Crystal & Space group & Case & Functional & Remark & Result & experiment \\
\hline
tetragonal LiAgGa2Se4 & I-42m, #121 & - & r2SCAN & doubtful & static dielectric constant 9.3 & - \\
rhombohedral MgCd2ZnO4 & R3m, #160 & - & MACE-MPA-0 (machine-learned potential) & - & elastic constant C44 16.47 GPa; Poisson's ratio (Hill average) 0.383; longitudinal speed of sound in a polycrystal 4.972 km/s; transverse speed of sound in a polycrystal 2.167 km/s; elastic Debye temperature 298.3 K & - \\
monoclinic Ti2Cr2C3 & C2/m, #12 & - & HISS & - & volume 10.0 Å³/atom & - \\
tetragonal Ir2CuAl & P4/mmm, #123 & - & MS-PBEl & - & formation energy -0.38 eV/atom & - \\
tetragonal Rb2CaMgAs2 & P-4m2, #115 & fixed K2CaMgAs2 cell & TPSSh & - & theoretical band gap 2.07 eV & - \\
tetragonal Cs2SnCl4Br2 & I4/mmm, #139 & - & RS-DDH & - & theoretical smallest direct gap 5.027 eV & - \\
rhombohedral TiAlO3 & R-3, #148 & -0.5% (0001) biaxial strain & HSE06 & doubtful: the cells may be in different spin or electronic states, so their differences needn't come from the stated change & largest spin moment on one atom 0.876 μB & - \\
CsScS2O8 & P-3m1 & - & PBEsol & without LO-TO splitting & highest zone-center phonon 1261 cm-1 & - \\
tetragonal MnZn2CoSe4 & P-42m, #111 & +1.5% [001] uniaxial strain & SCAN & - & magnetic moment 1.00 μB/atom & - \\
hexagonal VTe2 & P-6m2, #187 & +2% (0001) biaxial strain & rev-vdW-DF2+U+SOC & - & largest spin moment on one atom 1.745 μB; largest orbital moment on one atom, in size 0.115 μB & - \\
CdSnSb2 & I-42d & - & PBEsol & - & shear modulus (Hill average) 18.63 GPa; Young's modulus (Hill average) 48.83 GPa; elastic constant C11 59.22 GPa; elastic constant C12 35.05 GPa; elastic constant C13 34.85 GPa; elastic constant C33 59.21 GPa & - \\
orthorhombic Nb3B4 & Immm, #71 & -1.6% (100) biaxial strain & r2SCAN & - & lattice constant a 3.171 Å; lattice constant b 3.250 Å; lattice constant c 13.87 Å; density 7.482 g/cm³; mean distance to the nearest neighbour 2.052 Å; shortest distance from Nb to its first shell of neighbours 2.338 Å & Nb3B4 (Immm): a = 3.137, b = 3.305, c = 14.82 Å (diffraction, on the paper's own axes); unstrained Nb3B4 (orthorhombic, Immm): density 7.28 g/cm³ (theoretical density) \\
hexagonal Ni3In2Sb & P6/mmm, #191 & - & PBEsol & - & lowest optical phonon at the zone centre (negative if imaginary) 59.93 cm⁻¹ & - \\
InGa3Al4Sb8 & R3m & - & HSE06 & - & electron effective mass 0.07 m_e & - \\
tetragonal FrCs2TaO4 & I-42m, #121 & - & r2SCAN & without LO-TO splitting & highest zone-center phonon 830 cm-1 & - \\
hexagonal MgNi2Cu3 & P6/mmm, #191 & - & WC & - & theoretical band gap 0.00 eV & - \\